Calculated properties

Crystal & Space group & System & experimental value & Theory & Remark & Result \\
\hline
Pb2CGe & R3m & - & - & PET-OMat-S (machine-learned potential) & - & enthalpy of formation 0.98 eV/atom \\
lithium hydride LiH & #225 & Ni$_{Li}$ defect, 6.25% Ni-doped & - & AM05 & - & net spin magnetic moment per cell 0.938 μ_B; largest atomic spin magnetic moment 0.632 μ_B \\
AlGa$_{3}$As$_{3}$Sb & #25 & - & - & PBEsol & - & polycrystalline P-wave velocity 4.832 km/s; transverse sound velocity v$_{t}$ of the polycrystalline aggregate 2.783 km/s; Θ$_{D}$ (elastic) 318.4 K \\
zirconium nitride ZrN & #194 & (10$\bar{1}$0) face, 5.5-Å-thick slab & - & PBE & doubtful: it includes the strain energy of another functional's geometry & E$_{surf}$ 1.49 J m-2 \\
iron sulfide FeS & - & nanosheet & - & LDA & - & vacuum work function 5.05 eV \\
W4SeS7 & R3m & sheet, 2 layers & - & LDA & doubtful & ionization potential (IP) 5.57 eV \\
titanium oxide Ti$_{3}$O$_{5}$ & #63 & (001) face, 9.9-Å-thick slab & - & PBEsol & - & net spin moment 0.00 μ_B/atom \\
ordered Ge$_{0.875}$Si$_{0.125}$ & #38 & Ge$_{Si}^{0}$ defect, simulation box of 32 atoms & - & GFN1-xTB (tight binding) & - & computed gap between the highest occupied and lowest unoccupied levels 0.000 eV \\
niobium tungsten silicide NbWSi$_{4}$ & #12 & Ga$_{Si}$ defect (next to 2 Nb, 5 Si and 3 W), 12.5% Ga-doped & - & PBE & - & electronic DOS in a window of about ±0.4 eV centered on the Fermi energy 0.307 states/eV per atom \\
calcite-type InBO$_{3}$ & - & - & a = 4.818, c = 15.429 Å (X-ray diffraction at ambient conditions) & PBE & - & a-axis lattice constant 4.896 angstrom; lattice constant c 15.74 angstrom; theoretical density 5.294 g cm⁻³; average nearest-neighbor distance 1.550 angstrom; average bond length from B to its 3 closest atoms 1.387 angstrom \\
Ta$_{5}$SbAs$_{3}$ & #8 & - & - & revPBE & doubtful: it includes the strain energy of another functional's geometry & enthalpy of mixing ΔH$_{mix}$ from the I4/m end members Ta$_{5}$As$_{4}$ and Ta$_{5}$Sb$_{4}$ 0.662 meV atom⁻¹ \\
TaNbAsP & #25 & - & - & PBE & - & a-axis lattice constant 3.396 angstrom; b-axis length 3.409 angstrom; lattice constant c 11.60 angstrom \\
Ge4SSeTe2 & Pm & - & - & rev-vdW-DF2 & - & computed band gap E$_{g}$ 0.53 eV \\
Ni$_{2}$PI & #8 & (010) face, 5.6-Å-thick slab & - & PBE & - & electronic DOS in a window of about ±0.2 eV centered on the Fermi energy 0.687 states/eV per atom \\
CaSnO3 & R-3 & (0001) surface, 15.2 Å film & - & MACE-MPA-0 (machine-learned potential) & - & E$_{surf}$ 0.88 J m-2 \\
YRe$_{2}$SiC & #63 & - & - & PW91 & - & mean atomic volume 15.8 A^3/atom \\
Ti$_{2}$TaCo$_{9}$ intermetallic & #123 & - & - & PET-OMat-S (machine-learned potential) & - & enthalpy of formation -0.26 eV/atom \\
B20 RhGe & #198 & V$_{Ge}^{0}$ defect, simulation box of 32 atoms & - & PBEsol & - & electronic DOS in a window of about ±0.4 eV centered on the Fermi energy 0.506 states/eV per atom \\
TaMoS$_{2}$Se$_{2}$ & #187 & As$_{S}$ defect, substitution level 1/8 & - & PBE & doubtful: it includes the strain energy of another functional's geometry & substitution energy 1.45 eV \\
Mg3Cu5 & Amm2 & - & - & PET-MAD-S 1.6 (machine-learned potential) & - & compression modulus 83 GPa \\
molybdenum aluminum silicide MoAlSi & #153 & (0001) face, 8.8-Å-thick slab & - & LDA & doubtful: it includes the strain energy of another functional's geometry & E$_{surf}$ 2.50 J m-2 \\
zirconium oxide ZrO$_{2}$ & #137 & - & ZrO2 (phase not stated): formation enthalpy -3.8047 eV/atom (298 K) & WC & doubtful: it includes the strain energy of another functional's geometry & enthalpy of formation -3.58 eV/atom \\
scandium indium oxide ScIn$_{3}$O$_{6}$ & #155 & - & - & MACE-MPA-0 (machine-learned potential) & - & enthalpy of formation -2.20 eV/atom \\
Hf2Sn2S7Te & Cm & Sc substituting for Hf, 1 in 4 & - & PET-MAD-S 1.6 (machine-learned potential) & - & substitution energy 0.35 eV \\
nickel arsenide NiAs & #8 & - & - & PBEsol & - & a-axis lattice constant 6.186 angstrom; b-axis length 10.82 angstrom; lattice constant c 4.965 angstrom \\
ZrCuSiP & #129 & Si$_{Cu}^{0}$ defect, simulation box of 32 atoms & - & PBE & - & electronic DOS in a window of about ±0.4 eV centered on the Fermi energy 0.302 states/eV per atom \\
rhombohedral perovskite LaGaO$_{3}$ & - & (11$\bar{2}$0) face, 5.5-Å-thick slab & - & PBEsol & - & average nearest-neighbor distance 2.001 angstrom; film thickness measured between the outermost atomic centers 4.683 angstrom; shortest interatomic distance d$_{min}$ 1.865 angstrom \\
Sr2HfZrO6 & P21/c & - & - & HSE06@PBE & - & computed band gap E$_{g}$ 5.75 eV \\
hafnium cobalt silicide HfCoSi & - & thin film exposing the (110) face, ≈8-Å-thick layer with the outermost Co substituted by Pt, indices in the ordered crystal's lattice basis & - & r2SCAN+rVV10 & - & vacuum work function 4.39 eV \\
perovskite cesium cadmium fluoride & - & silver replacing cadmium (Ag(Cd)), sublattice concentration 1/7 & - & PBEsol & - & net spin magnetic moment per cell 1 μ_B; largest atomic spin magnetic moment 0.488 μ_B \\
chalcopyrite In$_{0.5}$Ga$_{0.5}$P & - & (110) face, 6.0-Å-thick slab & - & HSE06@PBE & - & E$_{vac}$ − E$_{CBM}$ 4.53 eV \\
Al$_{2}$B$_{3}$P$_{5}$ & #8 & (010) face, 6.8-Å-thick slab & - & PBEsol & - & E$_{surf}$ 1.13 J m-2 \\